Computed values

| Compound | Space group | Case | observed | Method | Cell volume per atom [Å^3/atom] |
|---|---|---|---|---|---|
| LuAu₃Al₇ | #167 | uniaxial strain ε = +0.5% along [11-20] | unstrained LuAu3Al7 (R-3c): volume 17.52 Å³/atom (diffraction) | PET-OMat-S (machine-learned potential) | 18 |
| open-framework Si (Si24) | Cmcm | +1.5% biaxial strain in the (100) plane | unstrained Si (Fd-3m): volume 20.02 Å³/atom (298 K, diffraction) | GFN1-xTB (tight binding) | 24 |
| Ca3Ag3P2Sb | P-6 | - | - | PBE | 22 |
| Al₅InN₆ | #157 | under biaxial strain of +3% in the (0001) plane | - | PBEsol+D3(BJ) | 11 |
| Sb2PAs | P213 | - | - | PBE | 29 |
| ordered Hf₀.₅Ti₀.₅O₂ | #115 | - | - | r2SCAN+SOC | 10 |
| LiLaBi₂ | #129 | - | - | PBEsol | 27 |
| K₂Mn₃Si₅O₁₄ | #2 | - | - | PBE+U | 13 |
| ordered Si₀.₅Ge₀.₅ | #156 | uniaxial strain ε = -1% along [0001] | - | Tersoff (force field) | 21 |
| LaCu2InO4 | C2/m | -1% biaxial strain in the (001) plane | - | PBE | 16 |
| B2 CoFe | Pm-3m | - | volume 11.66 Å³/atom (diffraction) | PBE | 12 |
| ScCuSi | #189 | - | - | PBE | 16 |